Q: What does PET-OMat-S (machine-learned potential) give for Nb?
A: The volume per atom is 18.3 Å^3/atom.
Measurements on it find a volume of 17.98 Å³/atom (diffraction).

Q: What does PBEsol give for ordered Sn$_{0.5}$Si$_{0.5}$C in R3m?
A: The volume per atom is 13.0 Å^3/atom.

Task: estimate the PBEsol result for Ni$_2$PtSi$_4$Ti in Pm (-0.75% uniaxial strain along [001]).
Answer: volume per atom 13.4 Å^3/atom

Task: estimate the PBEsol result for LiBiHf2O6 in I-42m (at 8 GPa).
Answer: volume per atom 12.2 Å^3/atom

Task: estimate the PBE result for Pb2TiTaO6 in P4/mmm (-0.5% uniaxial strain along [100]).
Answer: volume per atom 13.2 Å^3/atom

Q: What does vdW-DF-cx give for N$_5$Nb$_2$Ta$_2$Ti in R-3m?
A: The volume per atom is 10.4 Å^3/atom.

Q: What does r²SCAN give for CN$_5$Ti$_6$ in C2/m?
A: The volume per atom is 9.6 Å^3/atom.

Q: What does PBEsol give for ordered Hf$_{0.5}$Zr$_{0.5}$VSi$_2$ in Pmm2 (at 5 GPa)?
A: The volume per atom is 14.8 Å^3/atom.